DFT results

[EAM (force field)] L12 Fe3Pt (Pm-3m): volume = 11.9 Å³/atom [observed: volume 12.97 Å³/atom (diffraction)]
[DFT (PBEsol)] tetragonal SrHfO3 (P4/mbm), uniaxially strained by +0.75% along [110]: volume = 13.5 Å³/atom
[PBE+D3(BJ)] orthorhombic AlB5P6 (Amm2): volume = 16.3 Å³/atom
[PET-MAD-S 1.6+D3(BJ) (machine-learned potential)] beta-quartz GeO2 (P6222): volume = 16.3 Å³/atom [observed: GeO2 (P42/mnm): volume 9.20 Å³/atom (diffraction)]
[CHGNet 0.3.0 (machine-learned potential)] θ-Al2O3 (C2/m), under biaxial strain of -0.8% in the (001) plane: volume = 9.6 Å³/atom [observed: unstrained Al2O3 (C2/m): volume 9.37 Å³/atom (diffraction)]
[DFT (PBE)] fcc Ti: volume = 17.4 Å³/atom [observed: Ti (P63/mmc): volume 17.64 Å³/atom (diffraction)]
[DFT (PBE)] hexagonal DyNiP (P63/mmc): volume = 16.9 Å³/atom
[DFT (PBEsol)] monoclinic ordered In0.75Al0.25N (Pm), uniaxially strained by -1% along [100]: volume = 14.0 Å³/atom
[PBE+D3(BJ)] SnPbO2 (P4mm), -3% biaxial strain in the (001) plane: volume = 18.1 Å³/atom
[r2SCAN meta-GGA] tetragonal HfGeO4 (I41/a), uniaxially strained by +2.25% along [110]: volume = 10.4 Å³/atom [observed: unstrained HfGeO4 (I41/a): volume 10.34 Å³/atom (diffraction)]
[DFT (PBEsol)] tetragonal Pb4FeRuTa2O12 (I4/mmm), uniaxially strained by -1% along [100]: volume = 12.7 Å³/atom
[DFT-LDA] tetragonal Sr2ZrSnO6 (I4/m), uniaxially strained by -0.8% along [001]: volume = 13.1 Å³/atom
[optB88-vdW] trigonal Zn6SSe3Te2 (P3m1): volume = 24.6 Å³/atom
[vdW-DF2] layered LiCoO2, under biaxial strain of +1% in the (0001) plane: volume = 8.9 Å³/atom [observed: unstrained LiCoO2 (R-3m): volume 8.04 Å³/atom (298 K, diffraction)]
[PET-OMat-S (machine-learned potential)] AlAs: volume = 23.6 Å³/atom [observed: volume 22.67 Å³/atom (diffraction)]
[DFT (PBE)] Cr3P (I-4) (remark: doubtful): volume = 11.6 Å³/atom